DFT results

[r²SCAN] Au5 Rh8 Ti12 (space group I4/mmm): volume per atom = 15.6 Å³/atom
[r²SCAN] Ba1 Ca1 Mg4 N4 (space group P-3m1): volume per atom = 14.3 Å³/atom
[r²SCAN+rVV10] Ba9 Ir2 (space group Im-3): volume per atom = 51.5 Å³/atom
[HSE06] Cu2 Si1 Te4 Zn1 (space group Pc): volume per atom = 27.0 Å³/atom
[r²SCAN] B1 C24 N7 Zr32 (space group Pmmm): volume per atom = 12.9 Å³/atom
[r²SCAN] Au6 Mg2 Pd17 Ti3 (space group P-1): volume per atom = 15.5 Å³/atom
[r²SCAN+U] Ga1 Li2 O8 Rh1 Ti2 (space group P212121): volume per atom = 10.3 Å³/atom
[r²SCAN+rVV10] As2 Ga1 Rh3 (space group P21/m): volume per atom = 15.3 Å³/atom
[GGA-PBEsol] Pt2AgHg2 (space group R-3m): volume per atom = 17.6 Å³/atom
[r²SCAN] Ba1 N4 Sc1 Zr2 (space group R-3m): volume per atom = 13.7 Å³/atom
[r²SCAN+rVV10] Cu1 Nb5 Sn4 (space group P4/mmm): volume per atom = 19.6 Å³/atom
[r²SCAN+rVV10] K2H6C3(HCO3)2 (space group C2/c): volume per atom = 10.4 Å³/atom
[rev-vdW-DF2] zinc sulphide (space group Cmcm): volume per atom = 22.6 Å³/atom; vs experimental value: ZnS (8-layer polytype, P63mc): volume 19.71 Å³/atom (diffraction)
[r²SCAN+rVV10] Au1 Cs2 (space group R-3m): volume per atom = 64.5 Å³/atom
[GGA-PBEsol] Ba1 Ca1 In2 Pd3 Pt1 Tl2 (space group Pm): volume per atom = 23.6 Å³/atom
[r²SCAN+D4] Al2 Ga1 Se3 (space group C2/m): volume per atom = 25.3 Å³/atom